DFT results

| Crystal | Space group | Functional | Remark | Result | observed |
|---|---|---|---|---|---|
| Ca4Hg3Sb | I4/mmm | r2SCAN | - | shear modulus G 23 GPa; Young's modulus 59 GPa | - |
| La4N3F | Cmmm | r2SCAN+rVV10 | - | formation energy -2.00 eV per atom | - |
| Zr30AlSn18Si5 | R-3m | r2SCAN | - | shear modulus G 78 GPa; Young's modulus 192 GPa | - |
| ZnInAlO4 | Imma | HSE06 | - | calculated band gap 3.87 eV | - |
| Zr2CoCuSn2(10-12) surface | P3m1 | r2SCAN | on the Co side of (10−12), C next to Zr, H to Co and Zr | energy barrier for CH4 dissociation from the molecularly adsorbed state (r²SCAN) 0.60 eV; r2SCAN activation energy for CH4 dissociation from the gas phase 0.273 eV; dissociative chemisorption energy of CH4 with fragments on neighbouring sites at the r²SCAN level -0.69 eV; r2SCAN saddle-point energy for CH4 dissociation 0.27 eV | - |
| Lu3Rh2Cd(110) surface | P4/mmm | r2SCAN+rVV10 | - | E_vac − EF 3.81 eV | - |
| MnCoGe | Pnma | r2SCAN | - | elongation of the equilibrium crystal shape 1.07; flatness of the Wulff construction 1.14; surface area fraction of the dominant form on the equilibrium crystal shape 39 %; mean specific surface energy of the Wulff polyhedron 1.54 J m⁻²; energy of formation for a particle 5 nanometres in size -0.062 eV per atom; equilibrium morphology sphericity 0.94 | - |
| Ga7AlAs8 | F-43m | HSE06 | - | calculated band gap 1.46 eV | - |
| AgIn31P32 | P-43m | HSE06 | - | calculated band gap 0.00 eV | - |
| Gd3AlC(100) surface | Pm-3m | RPBE | - | N adsorption energy (RPBE) -1.83 eV | - |
| YbMnO3 | Pnma | r2SCAN+U | - | cell volume per atom 10.9 Å³/atom | volume = 11.02 Å³/atom (diffraction) |
| BaCaBi | I4/mmm | r2SCAN+rVV10 | - | cell volume per atom 38.9 Å³/atom | - |
| Zr5NbC5 | C2/m | r2SCAN | - | cell volume per atom 13.8 Å³/atom | - |
| GdIr3B2(21-31) surface | P6/mmm | r2SCAN | - | specific surface energy 2.14 J m⁻² | - |
| BaSn2P2(101) surface | P42mc | r2SCAN+rVV10 | - | specific surface energy 0.67 J m⁻² | - |
| C2H6N4S2 (2,5-dithiobiurea) | C2/c | r2SCAN+rVV10 | - | magnetic moment per atom 0.00 μ_B/atom | - |